{"formula": "C15 HfW2", "sg": "Fd-3m", "xc": "DFT-LDA", "remark": "doubtful: it includes the strain energy of another functional's geometry", "formation energy [eV atom⁻¹]": -0.14}
{"formula": "TaNbCN", "sg": "P63mc", "case": "+0.8% biaxial strain in the (0001) plane", "xc": "PET-OMat-S (machine-learned potential)", "elastic strain energy [meV/atom]": 2.259, "average of the two in-plane principal stresses (tension taken as positive) [GPa]": 3.966}
{"formula": "C15 HfV2", "observed": "a = 7.386 Å (cubic), density 9.3 g/cm³ (Laves C15)", "xc": "r²SCAN", "a-axis length [Å]": 7.290, "crystal density [g/cm³]": 9.614, "average nearest-neighbour interatomic distance [Å]": 2.726}
{"formula": "boron nitride", "sg": "P-6m2, #187", "observed": "BN (4-coordinate): bulk modulus 369 GPa", "xc": "rev-vdW-DF2", "incompressibility [GPa]": 140}
{"formula": "HfTiTa2Nb2C6", "sg": "P3m1, #156", "case": "+2.4% strain applied along the [0001] axis", "xc": "r2SCAN+SOC", "electronic density of states near the Fermi level (within about 0.4 eV) [states/eV per atom]": 0.294}
{"formula": "CaZnFe4O8", "sg": "R3m", "xc": "DFT-LDA", "computed E_gap [eV]": 0.00}
{"formula": "SnSiO4", "sg": "P-3m1", "xc": "BLYP", "hole effective mass mh* harmonically averaged over directions [m_e]": 2.173}
{"formula": "iron arsenic sulfide", "sg": "P21/c, #14", "case": "-4.5% isotropic strain within the (100) plane", "observed": "unstrained FeAsS (P21/c): volume 14.62 Å³/atom (diffraction)", "xc": "PET-OMat-S (machine-learned potential)", "volume [Å^3/atom]": 13.5}